LDA gives the (100) surface plane of ZnCdMgO₃ [Imm2, orthorhombic] (6.7 Å slab) an EA of 4.86 eV. PBE predicts that the (010) surface of Sc2InAlN4 [C2/m] (7.9 Å film) has an EA of 3.37 eV. PBE0@PBE predicts that the (001) surface of NaPF6 [Fm-3m] (7.8 Å film) has an EA of 1.51 eV. LDA predicts that an isolated sheet of ordered GaTe₀.₅Se₀.₅ [R3m, rhombohedral] (1 ML) (remark: doubtful) has an EA of 4.18 eV. PBE0@PBE predicts that the (010) surface plane of SnGe₂STe₂ [Cm, monoclinic] (6.3 Å slab) has an EA of 3.72 eV. HSE06 gives the (100) surface plane of BiSbSe₃ [Pnma, orthorhombic] (11.6 Å slab) an EA of 4.25 eV. HSE06 predicts that a sheet of Bi3SbTe4Se2 has an EA of 4.52 eV. PBE+D3(BJ) gives the (101) surface plane of defect stannite In₂ZnSe₄ (5.2 Å slab) an EA of 4.82 eV. PBE gives the (001) surface plane of monoclinic NbAlO₄ [C2/m, monoclinic] (18.7 Å slab) an EA of 3.63 eV. PBE gives the (112̄0) surface plane of Ga₃NAs₂ [P3m1, trigonal] (3.7 Å slab) an EA of 3.25 eV. PBE gives the (112̄0) surface plane of GaInNSb [P3m1, trigonal] (5.8 Å slab) an EA of 4.51 eV. r2SCAN gives the (100) surface plane of ordered Sn₀.₅Si₀.₅O₂ [C2, monoclinic] (9.9 Å slab) an EA of 7.11 eV. PBEsol predicts that the (101̄0) surface plane of ZrSiC₂ [P6₃mc, hexagonal] (5.7 Å slab) has an EA of 2.95 eV. r2SCAN gives the (010) surface plane of Al₂GaP₂As [Imm2, orthorhombic] (11.7 Å slab) an EA of 4.24 eV. vdW-DF2 gives an isolated sheet of Nb₂S₅ [Pmmn, orthorhombic] (1 ML) an EA of 5.72 eV. LDA gives a sheet of Al3BN4 an EA of 2.62 eV. HSE06 predicts that the (010) surface plane of AlSc₂YN₄ [Cm, monoclinic] (7.9 Å slab) has an EA of 2.44 eV. TPSS predicts that the (0001) surface plane of alpha-quartz SiO₂ [P3₂21, trigonal] (9.1 Å slab) has an EA of 4.43 eV. In the lab, SiO2 (phase not stated) shows an electron affinity of 0.9 eV. optB88-vdW predicts that the (010) surface plane of Ta₂O₅ [Cmmm, orthorhombic] (19.7 Å slab) has an EA of 4.83 eV. As measured, Ta2O5 (phase not stated) has an electron affinity of 3.3 eV. PBEsol gives the (112̄0) surface plane of ordered Mg₀.₇₅Zn₀.₂₅O [R3̄m, rhombohedral] (7.5 Å slab) an EA of 3.33 eV. PBE+D3(BJ) predicts that the (112̄0) surface plane of ordered Cd₀.₅Zn₀.₅S [R3m, rhombohedral] (6.0 Å slab) has an EA of 3.74 eV. PBEsol gives the (11-20) surface of wurtzite CdS [P63mc] (8.3 Å film) an EA of 4.26 eV. In experiments on CdS (P63mc), the electron affinity is 4.8 eV (single crystal, photoemission). LDA gives an isolated sheet of BN an EA of 1.62 eV. PBE gives the (100) surface plane of ZnCd₂Te₃ [I4̄m2, tetragonal] (4.6 Å slab) an EA of 3.40 eV.